Calculations on Sr2AgAuBi2 (P-6m2) with HSE06+D3(BJ) yield a theoretical band gap of 0.00 eV. With HSE06@PBE, we obtain for a 2D sheet of ZrMo2O8 (zirconium(IV) molybdate) an ionization energy of 9.97 eV. Calculations on Mn substituting for Ti in Hf2TiC3 (P-3m1) (1 in 4) with LDA yield a density of states within about 0.4 eV of the Fermi level of 0.197 states/eV per atom, a spin polarisation near the Fermi level of -2.83 %, a net spin moment of the cell of 2.559 μB and a largest spin moment on one atom of 2.274 μB. With PBEsol, we obtain for the (100) orthorhombic perovskite lanthanum indium oxide surface (5.9 Å thick film) a mean distance to the nearest neighbour of 2.135 Å, a distance between the film's outermost nuclei of 4.785 Å and a shortest distance between two atoms of 2.061 Å. Calculations on the (11-20) surface of hexagonal TiAs (titanium monoarsenide) (P6_3/mmc) (7.2 Å thick film) with PET-OMat-S (machine-learned potential) yield a surface energy of 1.26 J/m². Calculations on a 2D sheet of monoclinic ordered GeS0.5Se0.25Te0.25 (Pm) (1 ML) with PBE (remark: doubtful) yield an electron affinity of 3.63 eV. With PBEsol, we obtain for a 2D sheet of S4SnW a work function of 5.79 eV. Calculations on monoclinic ordered Hf0.5Zr0.5S1.25Se0.75 (Cm) with PET-OMAD-S+D3(BJ) (machine-learned potential) (remark: without LO-TO splitting) yield a highest zone-center phonon of 327 cm⁻¹. Calculations on the (010) surface of PdSe2 (Pa-3) (12.5 Å film) with SevenNet-l3i5 (machine-learned potential) yield a surface energy of 0.05 J/m². Calculations on L10 FeNi with SevenNet-l3i5 (machine-learned potential) yield a volume of 11.3 Å³ per atom. As measured, it has a volume of 11.49 Å³/atom (diffraction). Calculations on a 2D sheet of orthorhombic HfO3TeZr (Pmm2) (1 ML) with PBE+D3(BJ) (remark: doubtful) yield an electron affinity of 4.09 eV. With mBJ, we obtain for CdZn3O4 (Pm) a hole mass (harmonic mean over directions) of 0.982 m_e. Calculations on a 2D sheet of rhombohedral CrSiTe3 (chromium silicon tritelluride) (R-3) (1 ML) with r2SCAN yield an ionization energy of 5.09 eV. With PBE, we obtain for the Pb_{Hf} defect (site 2 of 3) in rhombohedral Hf5N7Zr2 (R-3m) (dopant: Pb, 20%) a mean distance from the doped site to its 6 nearest neighbours of 3.121 Å and a change in volume per atom of 13.83 %. With PBE+U, we obtain for tetragonal MnFe2O4 (manganous ferrite) (I4_1/amd) a largest spin moment on one atom of 4.211 μB. When MnFe2O4 (spinel, Fd-3m) is measured, the ordered moment is 4.6 μB (for Mn, 4.2 K, tetrahedral A site, neutron diffraction). With r2SCAN+rVV10, we obtain for Pt2O2SeS (Pm) a shear modulus (Hill average) of 51.36 GPa, a Young's modulus (Hill average) of 128.6 GPa and an energy of mixing from PtOSe and PtOS in the P3m1 structure of 0.372 meV/atom.